Compound; Symmetry; Case; Theory; Remark; Result; expt.
tetragonal germanium oxide; -; +2% strain applied along the [001] axis; rigid-ion Morse (force field); -; volume 9 Å³/atom; unstrained GeO2 (P42/mnm): volume = 9.22 Å³/atom (diffraction)
AsNbPTa; Imm2; -; PBEsol; -; "density of states within about 0.2 eV of the Fermi level 0.152 states/eV per atom; mean Fermi velocity 3.376 10⁵ m/s"; -
stishovite (SiO2); P42/mnm; -; PBE0; -; calculated band gap 8.0 eV; optical gap = 8.75 eV (single crystal, 290 K, optical absorption threshold)
BiSbSe2Te; -; 2D sheet; LDA; -; lowest optical phonon at the zone centre (negative if imaginary) 48.92 cm⁻¹; -
rock-salt hafnium monocarbide; Fm-3m; -; PBE; -; density of states within about 0.2 eV of the Fermi level 0.141 states/eV per atom; -
rock-salt NaCl; Fm-3m; -; PET-OMAD-S (machine-learned potential); -; volume 22 Å³/atom; volume = 22.42 Å³/atom (295 K, diffraction)
L12 PtFe3; Pm-3m; -; PBE; -; magnetic moment 2.1 μB/atom; saturation moment per atom = 2.24 μB (Cu3Au type, 0 K, ordered state)
AgAlRhRu; F-43m; -; PBEsol; -; volume 14 Å³/atom; -
rock-salt lead(II) telluride; Fm-3m; -1% strain applied along the [001] axis; GW (G0W0@PBE); -; calculated smallest direct gap 1.141 eV; unstrained PbTe (rocksalt, Fm-3m): smallest direct gap = 0.32 eV (300 K, direct)
Ag2TeO3; C2/m; -3% uniaxial strain along [100], other dimensions held; PBE; -; electron effective mass 0.87 m_e; -
Pd2TiNiGe2; P-6m2; -; PBEsol; -; formation energy -0.4 eV/atom; -
Na3PS4 (sodium tetrathiophosphate); P-421c; under 3 GPa; TASK; -; calculated band gap 3.1 eV; Na3PS4 (P-421c) at ambient pressure: band gap = 4.05 eV (powder, UV-vis diffuse reflectance)
fluorite-type cobalt disilicide; -; -1% (001) biaxial strain; GFN1-xTB (tight binding); -; lowest optical phonon at the zone centre (negative if imaginary) 293.3 cm⁻¹; -
BiKO6Zr2; Pmm2; under 10 GPa; HSE06@PBE; -; calculated band gap 5.0 eV; -
AlB5N6; P-62m; [1-100] axis strained by -4.5%, remaining dimensions unchanged; GFN1-xTB (tight binding); doubtful; hole mass (harmonic mean over directions) 1.031 m_e; -
CoFeNi; P3m1; -; revTPSS; -; "density of states within about 0.2 eV of the Fermi level 0.898 states/eV per atom; mean Fermi velocity 2.991 10⁵ m/s; spin polarisation near the Fermi level -65.58 %; largest spin moment on one atom 2.655 μB"; -
V6SnSb; Pm-3; +1% biaxial strain in the (110) plane; PET-OMat-S (machine-learned potential); -; "energy relative to the unstrained cell 1.700 meV/atom; mean in-plane stress, positive in tension 1.862 GPa"; -
CoFe4NiPt2; Cm; -2.25% (001) biaxial strain; PBEsol; -; "lattice constant a 7.914 Å; lattice constant b 3.611 Å; lattice constant c 7.475 Å; density 12.72 g/cm³; mean distance to the nearest neighbour 2.483 Å; shortest distance from Co to its first shell of neighbours 2.433 Å"; -
HgO2Pt; P21/c; -; PBEsol; -; "shortest distance from O to its first shell of neighbours 1.993 Å; longest distance from O to its first shell of neighbours 2.144 Å"; -
CNNbTa; P3m1; (11-20) biaxial strain, ε∥ = +2.4%, ε⊥ = 0; PET-OMat-S (machine-learned potential); -; "energy relative to the unstrained cell 22.79 meV/atom; mean in-plane stress, positive in tension 10.71 GPa"; -
HgSe4Zn3; P3m1; -; HSE06@PBE; -; calculated smallest direct gap 0.978 eV; -
HfO6RuSr2; P4/mmm; under 2 GPa; PBE; -; volume 13 Å³/atom; -
AgAuIn8Pd2; P422; -; PBEsol; doubtful; density of states within about 0.4 eV of the Fermi level 0.374 states/eV per atom; -
Zr3HfO8; P-4m2; +2.25% biaxial strain in the (001) plane, other dimensions held; PBEsol; -; lowest optical phonon at the zone centre (negative if imaginary) -61.88 cm⁻¹; -